Calculated properties

We ran DFT-r2SCAN on Nb3TaSi3Ge [Pm, monoclinic] and found that its volume is 16 Å³/atom.

We ran PET-OMat-S (machine-learned potential) on Ti3Co2NiSi3 [Amm2] (+3% uniaxial strain along [100]) and found that its volume is 13 Å³/atom.

When BSb [F-43m] is calculated with r2SCAN+D3(BJ)-ATM, the volume is 18 Å³/atom.

When zirconium(IV) selenide [P42/nmc, tetragonal] is calculated with AM05, the volume is 23 Å³/atom.

When In3NiPd [P3m1, trigonal] (+0.75% uniaxial strain along [0001]) is calculated with DFT-PBEsol, the volume is 19 Å³/atom.

We ran DFT-PBE on L12 Pt3Pd and found that its volume is 15 Å³/atom.

When zinc-blende indium monoantimonide [F-43m, cubic] (-1% uniaxial strain along [111]) is calculated with PBE+D3, the volume is 36 Å³/atom. When unstrained InSb (F-43m) is measured, the volume is 33.98 Å³/atom (diffraction).

We ran DFT (LDA) on ZnCdMg2S4 [I-42m, tetragonal] (+1.2% biaxial strain in the (001) plane) and found that its volume is 22 Å³/atom.